compound	space group	case	method	remark	result	measured
TiKPBr$_{2}$	P-6m2, no. 187	-	PBEsol	without LO-TO splitting	highest Γ-point phonon frequency 330 1/cm	-
TaAlO$_{4}$	P-4m2, no. 115	-	PW91	-	V/N 10 Å³/atom	TaAlO4 (C2/m): volume = 11.73 Å³/atom (diffraction)
Co$_{3}$IrGeSi$_{3}$	R3, no. 146	-	SevenNet-l3i5 (machine-learned potential)	-	bulk elastic modulus 162 GPa	-
GaIn$_{2}$Sb$_{3}$	P3m1, no. 156	-	RPBE	-	V/N 36 Å³/atom	-
Mg3Al2N4	C2/c	-0.75% biaxial strain in the (010) plane	HSE06@PBE	-	theoretical direct band gap 4.101 eV	-
Ga$_{5}$InAs$_{6}$	Cm, no. 8	-	PET-MAD-S 1.6 (machine-learned potential)	-	V/N 24 Å³/atom	-
ScGaN2	R-3m	+0.5% biaxial strain in the (10-10) plane	optB88-vdW	-	E(ε) − E(0) 0.586 meV per atom; avg. in-plane stress (+ = tension) 1.729 GPa	-
GaAlSr	P-6m2, no. 187	-	BLYP	doubtful: it includes the strain energy of another functional's geometry	ΔH$_{f}$ -0.5 eV per atom	-
CoKO$_{2}$	Cmme, no. 67	-1% biaxial strain in the (110) plane	PBEsol	-	net magnetization 0.0 μB/atom	-
Ge2Au2Te5	P-3m1	-	rVV10	without LO-TO splitting	highest Γ-point phonon frequency 141 1/cm	-
SnGeSe$_{4}$	P-3m1, no. 164	-2.4% uniaxial strain along [0001]	r2SCAN+D3(BJ)	-	theoretical E$_{g}$ 0.2 eV	-
AuAlSe2	P3m1	-	SevenNet-l3i5 (machine-learned potential)	without LO-TO splitting	highest Γ-point phonon frequency 341 1/cm	-
GaAgSi	F-43m, no. 216	-	RPBE	-	V/N 20 Å³/atom	-
In$_{4}$Ag$_{3}$Sb	Pm, no. 6	+1.5% shear strain between [100] and [010]	PBE	-	average DOS within approximately ±0.2 eV of the Fermi level 0.362 states/eV per atom	-
In2GaAs3	P3m1	+3% biaxial strain in the (0001) plane	HSE06	doubtful: the step to a band edge, which was taken from another method's bands, may not hold here	theoretical E$_{g}$ 0.4 eV	-
Ge3SSeTe	Cm	-	GLLB-SC	doubtful	m$_{h}$* (harmonic average over directions) 0.188 m0	-
PbSn$_{2}$SeTe$_{2}$	P3m1, no. 156	-	PET-OMat-S (machine-learned potential)	without LO-TO splitting	highest Γ-point phonon frequency 137 1/cm	-
NbV$_{4}$N$_{5}$	R-3m, no. 166	-	PBEsol	-	ρ 6.859 g/cc; mean NN distance 2.057 Å; lattice parameter along the a axis 2.920 Å; length of lattice vector c 36.06 Å; mean bond length between the V site and its 6 nearest neighbours 2.046 Å	-
Co$_{2}$LaCeSi$_{2}$	P4mm, no. 99	-1% biaxial strain in the (001) plane	PBEsol	-	average DOS within approximately ±0.2 eV of the Fermi level 1.306 states/eV per atom; spin polarisation of the electronic states near the Fermi level 73.94 %; highest spin moment of any atom 0.527 μB; E(ε) − E(0) 1.523 meV per atom; avg. in-plane stress (+ = tension) -1.213 GPa	-
ZnMgO$_{2}$	P3m1, no. 156	+4.5% shear strain between [1-100] and [11-20]	MACE-MPA-0 (machine-learned potential)	without LO-TO splitting	highest Γ-point phonon frequency 506 1/cm	-
OsCa$_{2}$O$_{4}$	Cmce, no. 64	-	PBEsol	doubtful	ΔH$_{f}$ -2.2 eV per atom	-
Pb2SbVO6	Amm2	-	LAK	-	net magnetization 0.2 μB/atom	-
Ni$_{2}$IrCoSi$_{8}$	R-3m, no. 166	+2% uniaxial strain along [0001], other dimensions held	r2SCAN	doubtful: it includes the strain energy of another functional's geometry	E(ε) − E(0) 5.281 meV per atom	-
VAlZn$_{4}$O$_{8}$	P2/m, no. 10	+1.6% uniaxial strain along [001]	PBE	-	theoretical direct band gap 0.636 eV	-